| Formula | Symmetry | System | Theory | Remark | Result | experiment |
|---|---|---|---|---|---|---|
| InTeS2 | R-3m | (0001) surface | r²SCAN | - | r²SCAN adsorption energy E_ads of molecularly adsorbed H2 -0.18 eV | - |
| Ga5AgSe8 | P-42m, #111 | (001) surface | band alignment in G0W0 (on r2SCAN's bands) | - | quasiparticle ionisation energy (IE) from G_0W_0 6.05 eV; E_vac − E_CBM (G0W0, most stable face) 4.31 eV | - |
| SnNb | P63/mmc, #194 | - | r²SCAN | - | B0 113 GPa | - |
| AlHg2CuTe4 | I-42m, #121 | - | r2SCAN+rVV10 | - | cell volume per atom 31 Å^3/atom | - |
| PbCu2HgTeSe3 | Cm | - | r2SCAN+rVV10 | - | ΔEf -0.2 eV per atom | - |
| Co4Mn3Ge | I4/mmm, #139 | (112) surface | r²SCAN | - | E_surf 2.2 J m⁻² | - |
| ZnBeO2 | Pna21 | neutral Zn vacancy | r2SCAN+rVV10 | - | net magnetic moment of the vacancy supercell relative to the pristine supercell 2 μB | - |
| Er5Ge3N | P63/mcm, #193 | neutral N vacancy | r²SCAN | 4f moments left out | net magnetic moment of the vacancy supercell relative to the pristine supercell 0.00 μB | - |
| OsNa2O5 | P21/c, #14 | - | r²SCAN | - | computed minimum direct band gap 1.82 eV; computed band gap with SOC 1.75 eV | - |
| EuNiN | Pnma | - | r²SCAN | - | cell volume per atom 16 Å^3/atom | - |
| NbS | P-6m2 | - | r2SCAN+rVV10 | - | modulus of rigidity (G) 108 GPa; Young's modulus 274 GPa | - |
| Ni3Mo2O8(SeO3) | P-1 | - | r2SCAN+U | the magnetic order is undecided | site magnetic moment (max.) 1.69 μB; magnetic polarization J 0.35 T; lowest energy among non-FM spin configurations, referenced to FM -1 meV per magnetic atom | - |
| BiO4N | Pcca, #54 | - | r2SCAN+D4 | - | cell volume per atom 12 Å^3/atom | - |
| Ta2Cr2O11 | R-3m, #166 | pH: 7 | a Pourbaix diagram (r2SCAN+rVV10, with tabulated energies of ions and oxides) | - | Pourbaix decomposition energy at pH 7 and 1.23 V 0.11 eV per atom; atomic fraction lost to dissolution or gas evolution at pH 7 and 1.23 V (excluding O and H) 50 %; Pilling–Bedworth ratio for the O-containing solids formed at pH 7 and 1.23 V 0.4 | - |
| portlandite CaO2H2 | - | - | HSE06+D3 | - | HSE06-calculated position of the strongest infrared absorption line 288 cm^-1; HSE06 IIR of the most intense line 1236 km/mol per formula unit; ΣI_IR/V (all modes, HSE06) 38.41 km/mol per Å³; HSE06-calculated ratio of the strongest infrared line's strength to the summed strength of all lines 62 %; maximum phonon frequency ω_max at Γ (HSE06, no NAC) 3874 cm^-1 | highest zone-centre phonon = 3640 cm⁻¹ (portlandite, powder, FTIR transmittance in KBr pellet) |
| Sn5Cu6Ca3 | Immm, #71 | - | r2SCAN+rVV10 | - | magnetization M 0.0 μ_B/atom | - |
| SrTe3O8 | P42/m, #84 | Rb at the Sr position | derived from HSE06, and from the study of a defect (r2SCAN, against HSE06's band edges, with one trapped carrier's self-interaction removed) | - | energy distance of the dopant acceptor level from the valence or conduction band edge, whichever is closer 0.46 eV | - |
| Al11Ag12AsSe12S12 | P1, #1 | - | r2SCANh | - | magnetization M 0.0 μ_B/atom | - |
| TaNi2Ru | Cmcm | (041) surface | r²SCAN | - | work function Φ 4.8 eV | - |
| Ba24W7O48S | Fm-3m, #225 | - | r²SCAN | - | cell volume per atom 17 Å^3/atom | - |
| MnSbSe4 | P2/m, #10 | - | r2SCAN+rVV10 | - | magnetization M 0.5 μ_B/atom | - |
| Au2Nb | P6/mmm, #191 | (10-11) surface | the study of adsorption in BEEF-vdW (on RPBE's structures) | - | BEEF-vdW ensemble spread in ΔE_ads(CO) 0.13 eV | - |
| CuNdO2 | R-3m, #166 | - | r²SCAN | - | ΔEf -2.4 eV per atom | - |
| BeTl2Cl4 | Pnma, #62 | - | r2SCAN+rVV10 | - | ΔEf -1.5 eV per atom | - |